Computed values

HSE06 hybrid DFT gives the (0 1 0) surface plane of Au₅Sc [No. 12] (8.1 Å film) a DOS within ~0.2 eV of EF of 0.353 states/eV per atom.
HISS+SOC predicts that a neutral C vacancy (site 4 of 4) in SnSi7C8 [C2] (48-atom cell) has a computed largest energy gap near the Fermi level of 1.549 eV and a computed ε(lowest unoccupied) − ε(highest occupied) of 1.012 eV.
r2SCAN meta-GGA gives a neutral Hf vacancy (site 1 of 2) in Fe₄TaHf₃ [No. 123] (32-atom cell) a mean outward displacement of first-shell atoms from the defect site of -0.045 angstrom and a largest atomic shift in the host crystal of 0.050 angstrom.
r2SCAN meta-GGA gives a neutral Pt vacancy (4-fold site) in ZnPt₄SrSb [No. 2] (42-atom cell, from the pure elements) a formation energy of 0.5 eV.
HSE06 hybrid DFT gives ordered Hg₀.₅Zn₀.₅Se₀.₇₅Te₀.₂₅ [No. 160] a computed ε(lowest unoccupied) − ε(highest occupied) of 0.061 eV.
HISS predicts that the (1 0 0) surface plane of Cu₃Sr₂O₅ [No. 65] (3.9 Å film) has a DOS within ~0.2 eV of EF of 0.329 states/eV per atom.
r2SCAN meta-GGA predicts that Li at a substitutional site (14-fold site) in Ti [No. 191] (5.56% Li) has a lattice parameter along the a axis of 4.541 angstrom, a c of 2.833 angstrom, an average distance from the dopant site to its 14 nearest neighbors of 2.983 angstrom and a relative change in volume per atom of -0.893 %.
DFT (PBEsol) gives NbV₃Ta₃ [No. 148] a DOS within ~0.4 eV of EF of 1.514 states/eV per atom and a mixing enthalpy with respect to R-3 Ta₆Nb and R-3 V₆Nb of 18.81 meV per atom.
r2SCAN meta-GGA predicts that the (0 0 1) surface plane of perovskite VScO₃ (5.0 Å film) has an IP of 4.1 eV.
PET-OMat-S (machine-learned potential) gives the (001) surface of Hf2TiN2 [C2/m] (16.9 Å film) a surface energy γ of 2.0 J/m^2.
r2SCAN meta-GGA gives a neutral Ge vacancy in a sheet of GeS (32-atom cell, Ge-rich) a formation energy of 2.0 eV.
r2SCAN meta-GGA gives neutral interstitial B in Cr₂NbSe₆ [No. 12] (27-atom cell) a DOS within ~0.4 eV of EF of 0.322 states/eV per atom, a spin polarization around the Fermi energy of 52.11 %, a net spin magnetization integrated over the cell of 16.13 μ_B and a highest spin magnetic moment among all atomic sites of 2.946 μ_B.
HSE06 hybrid DFT predicts that W substituting for Ta (next to 4 As and 2 P) in Nb₃Ta₃AsP₅ [No. 1] (1 in 12) has a substitution energy E_sub of 1.2 eV.
Experimentally, CdSiAs2 (I-42d) has a band gap of 1.55 eV (chalcopyrite). DFT (PBEsol) predicts that chalcopyrite CdSiAs2 [I-42d] has a computed VBM–CBM gap of 0.6 eV.
r2SCAN meta-GGA predicts that Cu substituting for Co (site 2 of 3) in Al₄Co₅Nb [No. 123] (1 in 20) has a lattice parameter along the a axis of 2.795 angstrom, a c of 15.13 angstrom, an average distance from the dopant site to its 13 nearest neighbors of 2.682 angstrom and a relative change in volume per atom of 0.443 %.
In the lab, CeAgAs2 (orthorhombic HfCuSi2 derivative, Pbcm) shows an ordered moment of 1 μB (powder, for Ce, neutron diffraction). DFT (PBEsol) predicts that CeAgAs2 [P4/nmm] has a DOS within ~0.2 eV of EF of 1.865 states/eV per atom, a spin polarization around the Fermi energy of 57.26 % and a highest spin magnetic moment among all atomic sites of 0.288 μ_B.
HSE06 hybrid DFT predicts that the (0 1 0) surface plane of Sc₅As₄Se [No. 71] (10.8 Å film) (remark: doubtful: it includes the strain energy of another functional's geometry) has a surface energy γ of 0.7 J/m^2.
HSE06 hybrid DFT gives Nb₄TaSr₂CO₈ [No. 5] (far pair) (remark: doubtful: it includes the strain energy of another functional's geometry) a defect–defect interaction energy (negative if attractive) of 0.416 eV.
DFT (PBEsol) predicts that the (0 0 1) surface plane of AuCsSe₂S [No. 15] (7.0 Å film) has an IP of 4.9 eV.
r2SCAN meta-GGA gives Ga₅N₃Se₂S [No. 25] an avg. distance from S to its 2 NNs of 2.242 angstrom.
HSE06 hybrid DFT predicts that a neutral Al vacancy in Al₂SrS₄ [No. 66] (28-atom cell) has a computed largest energy gap near the Fermi level of 2.059 eV and a computed ε(lowest unoccupied) − ε(highest occupied) of 0.000 eV.
HSE06 hybrid DFT predicts that Si substituting for Al in Mo3Co3Al2 [R32] (1 in 8) has a DOS within ~0.4 eV of EF of 0.628 states/eV per atom.
r2SCAN meta-GGA gives I substituting for Te in Sc2TeSe [P63/mmc] (1 in 8) a substitution energy E_sub of 1.1 eV.
HSE06 hybrid DFT predicts that BiBa₃AsS₈ [No. 156] (remark: doubtful: the cell and its end members may not have kept one structure) has a mixing enthalpy with respect to P-3m1 Ba₃As₂S₈ and P-3m1 Ba₃Bi₂S₈ of 9.702 meV per atom.
OFR2 predicts that InPdPtLa [No. 186] has a DOS within ~0.2 eV of EF of 0.530 states/eV per atom.
DFT (PBEsol) predicts that Hf substituting for Y in double perovskite OsYBa₂O₆ (1 in 4) (remark: not the ground state; doubtful) has a substitution energy E_sub of -0.8 eV.
HSE06 hybrid DFT predicts that the (110) surface of RbAuC2 [P4/mmm] (6.3 Å film) has an IP of 5.4 eV.
Experiment gives VLaO4 (P21/c) an optical gap of 3.4 eV (roughly, from a Tauc plot that assumes an indirect gap, at room temperature, by diffuse reflectance, on a polycrystal). HISS gives H substituting for O (site 1 of 4) in monoclinic VLaO₄ (1 in 16) a computed largest energy gap near the Fermi level of 3.971 eV, a computed ε(lowest unoccupied) − ε(highest occupied) of 3.971 eV, a net spin magnetization integrated over the cell of 1 μ_B and a highest spin magnetic moment among all atomic sites of 0.743 μ_B.
DFT (PBEsol) predicts that ordered Al₀.₈Ga₀.₂P₀.₆As₀.₄ [No. 8] has a volume of 21 Å³/atom.
HSE06 hybrid DFT predicts that F substituting for O (site 2 of 2) in HgNaPO₄ [No. 63] (1 in 16) (remark: doubtful) has a computed largest energy gap near the Fermi level of 2.511 eV.
DFT (PBEsol) predicts that a (100) film of V₅TaC₄ (about 12 Å thick (on the ordered crystal's own axes)) has a DOS within ~0.2 eV of EF of 0.842 states/eV per atom.
HSE06 hybrid DFT gives SnPd₂Ca [No. 194] a DOS within ~0.2 eV of EF of 0.450 states/eV per atom.